Simulation summary

rhombohedral TiSiC₂ in No. 160, (112̄0) surface, 9.5 Å thick film / DFT-PBEsol / computed smallest direct gap: 0.969 eV
Ba2N in R-3m, (11-20) surface, 9.9 Å film / DFT-r2SCAN / density of states within about 0.2 eV of the Fermi level: 0.405 states/eV per atom
Ga2TeSe in P3m1, sheet, 2 layers / MACE-MPA-0+D3(BJ) (machine-learned potential) / cleavage energy: 0.4 J/m²
rhombohedral SnGeSb₂ in No. 160 / DFT (LDA) / volume: 31 Å³ per atom
tetragonal In₅P₂As₂Sb in No. 119, (100) surface, 6.4 Å thick film / DFT (LDA) / mean distance to the nearest neighbour: 2.581 Å / distance between the film's outermost nuclei: 5.136 Å / shortest distance between two atoms: 2.522 Å
monoclinic ZrTa₅C₆ in No. 12, (100) surface, 14.4 Å thick film / DFT-r2SCAN (remark: doubtful: it includes the strain energy of another functional's geometry) / surface energy: 3.6 J/m²
graphite (C) in No. 194, isolated sheet, 4 layers thick / r2SCAN+rVV10 / cleavage energy: 0.4 J/m²
orthorhombic PtSn₄ in No. 68, (001) surface, 13.1 Å thick film / DFT (LDA) / work function: 4.4 eV [measured: PtSn4 (orthorhombic PtSn4, Ccce): work function = 4.7 eV (film, (010) face, photoemission secondary electron cut-off)]
PtPdSe4 in P2/m, neutral H interstitial, 24-atom cell, from the pure elements / PET-OMAD-S (machine-learned potential) (remark: doubtful: it includes the strain energy of another functional's geometry) / formation energy: 0.3 eV
rhombohedral SnGe₅Si₂ in No. 160, Sb_Si (next to 1 Si and 3 Sn), 25% Sb-doped / DFT (LDA) / density of states within about 0.4 eV of the Fermi level: 0.201 states/eV per atom
tetragonal InGaAl₂N₄ in No. 82, In_Ga⁰, pure-element reservoirs, 40-atom supercell / DFT (LDA) / formation energy: 1.3 eV
orthorhombic KNaTe in No. 62, (001) surface, 14.1 Å thick film / BLYP / surface energy: 0.3 J/m²
HgMg3S2Te2 in P3m1, (11-20) surface, 4.3 Å film / DFT-PBEsol / mean distance to the nearest neighbour: 2.478 Å / distance between the film's outermost nuclei: 3.244 Å / shortest distance between two atoms: 2.372 Å
Fe in Fm-3m, (111) surface, 9.8 Å film / DFT-PBEsol (remark: doubtful) / density of states within about 0.2 eV of the Fermi level: 1.786 states/eV per atom
trigonal Ge₂PbC₃ in No. 156, V_C⁰ (site 2 of 3), pure-element reservoirs, 24-atom supercell / vdW-DF-cx (remark: doubtful: it includes the strain energy of another functional's geometry) / formation energy: -2.8 eV
hexagonal ScTlS₂ in No. 194, (112̄0) surface, 7.5 Å thick film / DFT-r2SCAN / electron affinity: 2.9 eV